Hg₂Zn₂SeSTe₂ (space group P3m1) by rSCAN => formation enthalpy -0.43 eV/atom
D019 Ti3Sn (space group P63/mmc) by DFT-LDA => DOS near E_F (about ±0.2 eV) 1.041 states/eV per atom
CdCu₃O₄ (space group Pm), at 15 GPa by revPBE+D3(BJ) => total DOS at the Fermi energy 0.836 states/eV per atom
NiFe (space group R-3m) by DFT-LDA => total magnetic moment per atom 1.52 μB/atom; vs observed: Fe0.5Ni0.5 (alloy, Fm-3m): saturation moment per atom = 1.65 μB (magnetisation)
Ag₂TaSbO₆ (space group R3̄), shear strain of +1.8% between the [11̄00] and [0001] directions by DFT (PBE) (remark: doubtful) => hole effective mass (harmonic mean over directions) 1.999 mₑ
Ru2PS2Br (space group P21), +2.25% biaxial strain in the (001) plane by DFT (PBEsol) (remark: doubtful: the average over energy may be far from the value at the Fermi level itself, and can even change the other way) => DOS near E_F (about ±0.4 eV) 0.234 states/eV per atom
HgBa₂CoO₄ (space group P4/mmm) by MACE-MPA-0 (machine-learned potential) => compression modulus 58 GPa
Tl3PBr6 (space group Fm-3m), at 1.5 GPa by DFT (PBE) => V/N 33.6 Å³ per atom